First-principles data

ordered SiS$_{0.5}$TeSe$_{0.5}$ (Cm) was studied in r²SCAN+rVV10, where its average volume per atom equals 31.1 Å³/atom. Nb2V2Au3 (P3m1) was studied in DFT-PBEsol (remark: not the ground state), where its average volume per atom equals 16.5 Å³/atom. Within OFR2, Ga$_2$LaBaO$_6$ (Fm$\bar{3}$m) is found to have an average volume per atom of 12.1 Å³/atom. Within DFT-PBEsol, KScC2O6 (R-3, no. 148) is found to have an average volume per atom of 12.8 Å³/atom. Within optPBE-vdW, ordered GaP$_{0.2}$As$_{0.4}$Sb$_{0.4}$ (Imm2) is found to have an average volume per atom of 25.9 Å³/atom. In experiments on Rb2PtCl6 (Fm-3m), the volume is 26.81 Å³/atom (diffraction). vacancy-ordered double perovskite rubidium hexachloroplatinate was studied in DFT-PBEsol, where its average volume per atom equals 26.8 Å³/atom. Within DFT (r2SCAN), ordered W$_{0.5}$Mo$_{0.5}$Ge$_2$ (C2/m) is found to have an average volume per atom of 15.0 Å³/atom. Al$_4$In$_4$NAs$_7$ (R3m) was studied in DFT (LDA), where its average volume per atom equals 23.2 Å³/atom.